tetragonal ZnY2Pd3 (space group P4/mmm, No. 123), +2% biaxial strain in the (001) plane by DFT-PBEsol -> cell volume per atom 19 Å3/atom
trigonal Be4CdSe5 (space group P3m1, No. 156) by DFT-PBEsol -> hole conductivity effective mass (directional harmonic mean) 0.527 m_0
tetragonal Li2CdSiTe4 (space group I-42m, No. 121), -1.5% uniaxial strain along [001] by PBEsol+D3 -> cell volume per atom 29 Å3/atom
rhombohedral InBPAs (space group R3m, No. 160) by PET-OMAD-S (machine-learned potential) (remark: without LO-TO splitting) -> highest phonon wavenumber at q = 0 (without LO–TO splitting) 791 cm^-1
tetragonal SrCuSCl (space group P4/nmm, No. 129) by CAM-B3LYP -> calculated E_g (direct) 5.198 eV
TaPt3 (space group Fm-3m) by DFT-PBEsol -> N(E) within ~0.2 eV of E_F 0.793 states/eV per atom, ⟨v_F⟩ 4.373 10⁵ m/s
hexagonal La2PdNiPb2 (space group P-6m2, No. 187) by DFT-r2SCAN -> ΔE_f -0.6 eV/atom
monoclinic C8H18N2Te4 (space group C2/m, No. 12), at 0.5 GPa by rVV10 -> hole conductivity effective mass (directional harmonic mean) 2.825 m_0
tetragonal Ba2PdLi3Ga4 (space group P-4m2, No. 115) by HSE12s -> cell volume per atom 24 Å3/atom
K2ZrI4Br2 (space group I4/m) by TM -> ΔE_f -1.6 eV/atom
monoclinic bismuth tetroxide (space group C2/c, No. 15) by M06-HF -> calculated bandgap energy 7.9 eV [experiment: optical gap = 2.0 eV (monoclinic, powder, UV-Vis diffuse reflectance)]
monoclinic Ga2As2Se3Te3 (space group P2/m, No. 10), +0.5% uniaxial strain along [010] by DFT-r2SCAN -> longest Te–X distance (X = first-shell neighbor) 2.912 Å, average strain perpendicular to the loading direction -0.194 %
hexagonal PuGa2 (space group P6/mmm, No. 191), +2.25% biaxial strain in the (11-20) plane, other dimensions held by DFT-PBEsol -> average nearest-neighbour interatomic distance 2.781 Å, shortest Ga nearest-neighbour distance 2.618 Å, longest Ga–X distance (X = first-shell neighbor) 2.666 Å
trigonal thallium(I) nitrite (space group P3_121, No. 152), +2.4% biaxial strain in the (0001) plane, other dimensions held by DFT-r2SCAN (remark: doubtful) -> hole conductivity effective mass (directional harmonic mean) 2.878 m_0
MoZn (space group I4/mmm), -1% biaxial strain in the (100) plane by DFT-PBEsol -> N(E) within ~0.2 eV of E_F 0.384 states/eV per atom, elastic strain energy 3.178 meV/atom, mean in-plane stress (negative in compression) -3.501 GPa
orthorhombic Ag2SnBiTe4 (space group Cmmm, No. 65) by PET-MAD-S 1.6 (machine-learned potential) -> cell volume per atom 29 Å3/atom
IrNiCuAl (space group Pmmm) by DFT-PBEsol -> cell volume per atom 12 Å3/atom
NiAgB2Br8 (space group P-3m1) by MGGAC -> magnetic moment 0.1 μ_B/atom
Fe2TlSe2 (space group I4/mmm) by DFT-HSE06 -> magnetic moment 1.4 μ_B/atom
triclinic C5H4N2O3Se2 (space group P-1, No. 2), on the lattice of C5H4N2O3S2 by N12-SX -> calculated E_g (direct) 3.091 eV
cubic MoIrCu4 (space group F-43m, No. 216) by WC -> N(E) within ~0.2 eV of E_F 0.765 states/eV per atom
orthorhombic Pt5Ni (space group Cmmm, No. 65) by BEEF-vdW -> N(E) within ~0.2 eV of E_F 1.685 states/eV per atom, degree of spin polarisation around E_F -34.53 %, largest on-site spin moment 0.834 Bohr magnetons
tetragonal MnZn (space group P4/mmm, No. 123) by DFT (LDA) -> cell volume per atom 12 Å3/atom [experiment: MnZn (Pm-3m): volume = 14.47 Å³/atom (diffraction)]
hexagonal Mg2CuAl (space group P6_3/mmc, No. 194) by DFT-HSE06 (remark: doubtful: it includes the strain energy of another functional's geometry) -> ΔE_f -0.1 eV/atom
triclinic C18H16Cl2N4Pd (space group P-1, No. 2), at 1 GPa by PET-OMat-S+D3(BJ) (machine-learned potential) -> cell volume per atom 10 Å3/atom [experiment: C18H16Cl2N4Pd (P-1) at ambient pressure: volume = 10.83 Å³/atom (293 K, diffraction)]
NaCl-type yttrium monosulphide by DFT (LDA) -> N(E) within ~0.2 eV of E_F 0.441 states/eV per atom, ⟨v_F⟩ 8.947 10⁵ m/s
monoclinic RbK2Ag3C6 (space group C2/m, No. 12) by DFT-PBEsol -> ΔE_f 0.4 eV/atom
Hf3ZrO8 (space group I-42m), +1% biaxial strain in the (001) plane by HSE06@PBE -> calculated E_g (direct) 6.361 eV
tetragonal carbon diselenide (space group P4_2/mnm, No. 136), at 2 GPa by SOGGA (remark: doubtful) -> conduction-band effective mass 0.71 m_0
rhombohedral InTaF6 (space group R-3, No. 148) by DFT-PBEsol -> calculated bandgap energy 3.6 eV
cubic RbKHgSb (space group F-43m, No. 216) by WC -> N(E) within ~0.2 eV of E_F 0.547 states/eV per atom, ⟨v_F⟩ 3.658 10⁵ m/s
orthorhombic LaIrPd (space group Imma, No. 74) by PET-MAD-S 1.6 (machine-learned potential) -> cell volume per atom 19 Å3/atom